GaPtNiRu (F4̄3m, cubic) was studied in MACE-MPA-0 (machine-learned potential), where its elastic stiffness c11 equals 186.3 GPa, its elastic stiffness c12 equals 216.0 GPa and its elastic stiffness c44 equals 64.78 GPa.
GaCs₃F₆ (I4/mmm, tetragonal) was studied in vdW-DF-cx (remark: doubtful: it includes the strain energy of another functional's geometry), where its formation energy equals -3.06 eV atom⁻¹.
Al₂Se₃ (Pna2₁, orthorhombic) (ε_[100] = -0.8%, uniaxial) was studied in DFT-r2SCAN, where its reciprocal of the direction-averaged inverse hole effective mass equals 0.404 m0, its strain energy per atom equals 0.441 meV atom⁻¹ and its longitudinal stress in uniaxial tension (+) or compression (−) equals -0.734 GPa.
Within DD-PBE0, 2H-CrCuO₂ (+−+− spin arrangement) is found to have a maximum site-projected spin moment of 2.859 Bohr magnetons. Measurements on CrCuO2 (R-3m) find an ordered moment of 2.8 μB (for Cr, give or take 0.2, the largest moment of an elliptical helix, at 5 K, by neutron diffraction, on a single crystal).
Within DFT (LDA), Al₄ZrHf (F4̄3m, cubic) is found to have a volume of 16.8 Å3/atom.
A 2D slab of Sc₂Sb₂STe₅ was studied in DFT (LDA) (remark: doubtful: it includes the strain energy of another functional's geometry), where its formation energy equals -0.73 eV atom⁻¹.
SnSe (Pm3̄m, cubic) was studied in WC, where its volume equals 23.4 Å3/atom. Experiment gives SnSe (Fm-3m) a volume of 27.27 Å³/atom (diffraction).
Al₅AgNi₂Co₂ (P2/m, monoclinic) (at p = 4 GPa) was studied in DFT-r2SCAN, where its volume equals 12.1 Å3/atom.
Within GAM, MgCd4Zn3S8 (P3m1) (+1.6% uniaxial strain along [0001], other dimensions held) is found to have a conduction-band effective mass of 0.21 m0.
Within DD-RSH-CAM, UCs₂O₂Cl₄ (C2/m, monoclinic) ((001) plane strained biaxially by +0.75%) is found to have a theoretical band gap Eg of 7.09 eV.
Within PET-OMat-S (machine-learned potential), Mg3CdHf4Au6 (Pm) is found to have a shear modulus (VRH average) of 25.98 GPa, a polycrystalline Young's modulus (Hill) of 71.72 GPa, a νH of 0.380, an isotropic aggregate VP of 3.337 km s⁻¹, a vt (polycrystal) of 1.467 km s⁻¹ and a θD from elastic constants of 180.3 K.
Pt₃Ta (Pm3̄m, cubic) ((110) plane strained biaxially by +2%) was studied in DFT-r2SCAN, where its volume equals 16.0 Å3/atom. Measurements on unstrained Pt3Ta (Pmmn) find a volume of 15.39 Å³/atom (diffraction).
Within DFT-PBEsol, AgLaCa₂Se₄ (Cmmm, orthorhombic) is found to have a theoretical band gap Eg of 1.44 eV.
Within LAK, Pb₃SiO (Pm3̄m, cubic) is found to have a near-Fermi-level density of states (DOS, window half-width ≈ 0.2 eV) of 0.201 states/eV per atom.
Within RPA@r2SCAN, AlInS₂ (I4̄2d, tetragonal) is found to have a formation energy of -1.02 eV atom⁻¹.
LaZn3Al (I4mm) (at 2 GPa) was studied in DFT-r2SCAN, where its volume equals 19.2 Å3/atom.
Mn3FePdNi3 (P4mm) was studied in DFT-r2SCAN, where its near-Fermi-level density of states (DOS, window half-width ≈ 0.2 eV) equals 0.450 states/eV per atom, its DOS spin polarization near EF equals -37.96 % and its maximum site-projected spin moment equals 4.001 Bohr magnetons.
A sheet of WMo2S6 (+3% biaxial strain in its plane) was studied in DFT-HSE06, where its theoretical lowest direct bandgap equals 1.441 eV, its reciprocal of the direction-averaged inverse hole effective mass equals 2.028 m0, its strain energy per atom equals 29.10 meV atom⁻¹ and its average in-plane stress σ2D (+ tensile, − compressive) equals 5.092 N/m.
Within HSE06+D3, ScOI (C2/m, monoclinic) ((100) plane strained biaxially by -1%) is found to have a theoretical band gap Eg of 3.09 eV.
C40 TiSi₂ (P6₂22, hexagonal) (ε_[11̄00] = +1.5%, uniaxial) was studied in DFT-PBEsol, where its volume equals 14.0 Å3/atom. When unstrained TiSi2 (Fddd) is measured, the volume is 14.14 Å³/atom (diffraction).
InSbSSe₂ (P3m1, trigonal) (ε_[112̄0] = -1%, uniaxial) was studied in DFT (LDA), where its volume equals 23.8 Å3/atom.
Zn₄Mg₃CdSe₈ (P3m1, trigonal) was studied in PET-OMAD-S (machine-learned potential), where its volume equals 24.4 Å3/atom.
Within PET-OMat-S (machine-learned potential), TaMnIr2 (Pmmm) (-0.75% biaxial strain in the (001) plane) (remark: not the ground state) is found to have a strain energy per atom of 2.173 meV atom⁻¹ and an average in-plane stress (σxx + σyy)/2 (tensile > 0) of -3.205 GPa.
GaZn₂Ca (R3̄m, rhombohedral) was studied in PET-OMAD-S (machine-learned potential), where its formation energy equals -0.24 eV atom⁻¹.